Simulation summary

Q: What does PBE+D3(BJ) give for TiMoS2Se2 in P-6m2?
A: The density of states within about 0.4 eV of the Fermi energy is 0.386 states/eV per atom.

Q: What does GGA-PBEsol give for the (111) surface of Ca2OsH6 in Fm-3m (4.1 Å film)?
A: The surface formation energy is 0.59 J/m².

Task: estimate the DFT-LDA result for the (110) surface of MnAuZn2 in P4/mmm (5.9 Å film).
Answer: magnetization M 0.78 μ_B/atom

Task: estimate the DFT-LDA result for the (100) surface of TaNbN in P4/nmm (4.7 Å film) (remark: doubtful: it includes the strain energy of another functional's geometry).
Answer: surface formation energy 2.87 J/m²

Task: estimate the GGA-PBEsol result for the (001) surface of rutile-type tungsten(IV) oxide (5.4 Å film) (remark: doubtful: it includes the strain energy of another functional's geometry).
Answer: surface formation energy 1.51 J/m²

Q: What does GGA-PBEsol give for the (0001) surface of beta-trisilicon tetranitride in P63/m (4.4 Å film)?
A: The ionization energy is 5.84 eV.

Task: estimate the PBEsol+D3(BJ) result for Ca3P2O8 in R-3m.
Answer: calculated bandgap 5.55 eV

Experiment gives SiC (P63mc) a band gap of 3.1 eV (4H, 298 K).
Task: estimate the HSE06@PBE result for 4H-SiC in P63mc.
Answer: calculated bandgap 3.16 eV

Task: estimate the MACE-MPA-0+D3(BJ) (machine-learned potential) result for ordered Sn1.5GeSi0.5N4 in Pm.
Answer: B0 154 GPa

Q: What does HSE06@PBE give for ordered In0.25Ga0.25Al0.5N in P-42m?
A: The calculated largest energy gap near the Fermi level is 3.293 eV and the calculated energy separation between the highest filled and lowest empty states is 3.293 eV.

In experiments on MgGeO3 (Pbca), the optical gap is 5.68 eV (polycrystal, 295 K, diffuse reflectance).
Q: What does r²SCAN give for ilmenite-type MgGeO3 in R-3?
A: The calculated bandgap is 4.79 eV.

Q: What does GGA-PBEsol give for neutral Pb on the Ti site (Pb_Ti) in tetragonal lead(II) titanate (30-atom cell)?
A: The calculated largest energy gap near the Fermi level is 1.799 eV and the calculated energy separation between the highest filled and lowest empty states is 1.799 eV.

Task: estimate the r²SCAN result for a neutral H interstitial defect (H_i) in CsCl-type LiHg in Pm-3m (32-atom cell, Li-rich).
Answer: E_f 0.55 eV

Q: What does BLYP give for MoO2 (molybdenum(IV) oxide) in Fd-3m?
A: The density of states within about 0.4 eV of the Fermi energy is 1.111 states/eV per atom.

Q: What does HSE03 give for a sheet of Hf3S4Se2 (remark: doubtful)?
A: The conduction band minimum below the vacuum level is 4.84 eV.

Q: What does GGA-PBE give for the (010) surface of Pd4Ni2Si3 in Amm2 (21.2 Å film)?
A: The density of states within about 0.2 eV of the Fermi energy is 0.260 states/eV per atom.